* zircon-type VLuO4 (I41/amd, no. 141), geometry: r2SCAN: HSE06 with spin-orbit coupling calculated minimum vertical gap between the valence and conduction bands 4.48 eV [experiment: band gap = 3.8 eV (single crystal)]
* GaNdO3 (Pnma, no. 62): RPBE (remark: 4f levels left out) calculated minimum vertical gap between the valence and conduction bands 3.33 eV [experiment: smallest direct gap = 6.29 eV (generalized ellipsometry)]
* PbLi2GeS4 (I-42m, no. 121), geometry: r2SCAN: r2SCANh calculated minimum vertical gap between the valence and conduction bands 3.21 eV
* 2H-WSe2: r2SCANh calculated minimum vertical gap between the valence and conduction bands 2.02 eV [experiment: smallest direct gap = 1.78 eV (2H, single crystal, 117 K, A exciton series limit, n = 2 to 5, thickness above 200 nm, exciton absorption series)]
* Sr2ZnSn2OS6 (P-421m), on the r2SCAN structure: G₀W₀@r2SCAN calculated minimum vertical gap between the valence and conduction bands 3.79 eV [experiment: band gap = 3.52 eV]
* In6S7 (P21/m), on the r2SCAN structure: HISS calculated minimum vertical gap between the valence and conduction bands 0.99 eV [experiment: band gap = 0.64 eV (single crystal, electrical conductivity and Hall coefficient against temperature)]
* AlCaSiN3 (Cc, no. 9): r2SCAN0 calculated minimum vertical gap between the valence and conduction bands 5.79 eV [experiment: AlCaSiN3 (orthorhombic, Cmc21): band gap = 4.91 eV]
* monoclinic CuF2 (P21/c): r2SCANh calculated minimum vertical gap between the valence and conduction bands 3.48 eV
* CrLiGe2O6 (P21/c, no. 14): LAK calculated minimum vertical gap between the valence and conduction bands 3.11 eV
* ICl (P21/c, no. 14): r2SCAN, corrected for spin-orbit coupling calculated minimum vertical gap between the valence and conduction bands 2.01 eV
* trirutile ZnSb2O6: r2SCAN0 calculated minimum vertical gap between the valence and conduction bands 4.33 eV [experiment: band gap = 3.35 eV (powder, UV-vis diffuse reflectance)]
* B6P (R-3m, no. 166), geometry: r2SCAN: B3LYP calculated minimum vertical gap between the valence and conduction bands 4.06 eV
* Cs3Sb2Br9 (P-3m1, no. 164): B3LYP calculated minimum vertical gap between the valence and conduction bands 3.19 eV [experiment: optical gap = 2.3 eV (powder)]
* HgTlCl3 (Pnma, no. 62), geometry from r2SCAN plus rVV10 nonlocal correlation: G₀W₀@r2SCAN calculated minimum vertical gap between the valence and conduction bands 4.34 eV [experiment: band gap = 2.74 eV (single crystal, 292 K, optical absorption edge)]
* BeBr2 (Ibam, no. 72): HSE06 calculated minimum vertical gap between the valence and conduction bands 6.51 eV
* Sn3ZnCs2Se8 (P212121, no. 19), geometry from r2SCAN plus rVV10 nonlocal correlation: LC-ωPBE calculated minimum vertical gap between the valence and conduction bands 6.57 eV [experiment: band gap = 2.12 eV (orthorhombic)]